According to PET-MAD-S 1.6+D3(BJ) (machine-learned potential), ordered MoSe$_{1.25}$S$_{0.75}$ [Cm] (-1% [010] uniaxial strain) has a V/N of 20 Å^3/atom.

According to PET-OMAD-S+D3(BJ) (machine-learned potential), In2GaAl2N5 [R3m] (-1.2% biaxial strain in the (0001) plane) has a V/N of 12 Å^3/atom.

At the MACE-MPA-0 (machine-learned potential) level, RuCoNiSi$_{6}$ [P3m1] shows a V/N of 14 Å^3/atom.

According to PET-OMat-S (machine-learned potential), Cu2SnS3 [Cc] has a V/N of 20 Å^3/atom. In the lab, it shows a volume of 20.11 Å³/atom (diffraction).

According to PBE, CuWO$_{4}$ [P$\bar{1}$] (+1% [010] uniaxial strain) has a V/N of 12 Å^3/atom. Experiment gives unstrained CuWO4 (P-1) a volume of 11.10 Å³/atom (diffraction).

According to MACE-MPA-0 (machine-learned potential), K$_{2}$OsCl$_{4}$Br$_{2}$ [Imm2] (at 1.5 gigapascals) has a V/N of 27 Å^3/atom.

According to PBE, HfZr$_{2}$TiO$_{8}$ [Cm] (+2.25% [100] uniaxial strain) has a V/N of 14 Å^3/atom.

At the PBEsol level, Sr2CrReO6 [Fm-3m] (+2.4% biaxial strain in the (110) plane) (remark: doubtful) shows a V/N of 12 Å^3/atom.

According to PBE, γ-TiH [P4$_{2}$/mmc] has a V/N of 10 Å^3/atom.

According to LDA+U, ZnTaSbO$_{6}$ [F$\bar{4}$3m] has a V/N of 13 Å^3/atom.

According to r2SCAN, CaCuP [P6$_{3}$/mmc] (biaxially strained by -0.75% in the (0001) plane) has a V/N of 18 Å^3/atom.

At the CHGNet 0.3.0+D3(BJ) (machine-learned potential) level, Ga$_{2}$AlN$_{3}$ [P3m1] (at 8 gigapascals) shows a V/N of 11 Å^3/atom.

At the PBE level, BaPd$_{3}$NiC [Pnma] shows a V/N of 17 Å^3/atom.

At the PET-OMat-S (machine-learned potential) level, ZrNbN$_{2}$ [P4/mmm] (-3% [110] uniaxial strain) shows a V/N of 11 Å^3/atom.

At the PBE+U level, Ca$_{3}$CoVO$_{6}$ [C2/c] shows a V/N of 12 Å^3/atom.

According to PBE, Ba2Al4AsP3 [P21] has a V/N of 25 Å^3/atom.